Calculated properties

| compound | space group | experiment | theory | cell volume per atom [A^3/atom] |
|---|---|---|---|---|
| InPrSr2Te5 | Cmc2_1, No. 36 | - | r2SCAN+rVV10 | 35 |
| MgAg2O4 | I4_1/amd, No. 141 | - | r2SCAN+U | 13 |
| Th2N2S | P-3m1 | - | r²SCAN | 19 |
| Co2LaB2 | I4/mmm, No. 139 | - | r²SCAN | 13 |
| C15 Bi2Rb | - | - | r2SCAN+rVV10 | 36 |
| KDy(CO3)2 | C2/c | - | r2SCAN+rVV10 | 13 |
| Hf5N4 | R-3m, No. 166 | - | r²SCAN | 13 |
| Mo2O3 | R-3c | - | r2SCAN+U | 12 |
| zircon (ZrSiO4) | - | volume 10.91 Å³/atom (diffraction) | r2SCAN+rVV10 | 11 |
| RbCdS3C3N3 | P2_1/c, No. 14 | volume 21.67 Å³/atom (diffraction) | HSE06 | 23 |
| CuIr2Sr2 | Immm, No. 71 | - | r²SCAN | 22 |
| K3CaB2O6 | P-3m1, No. 164 | - | r²SCAN | 15 |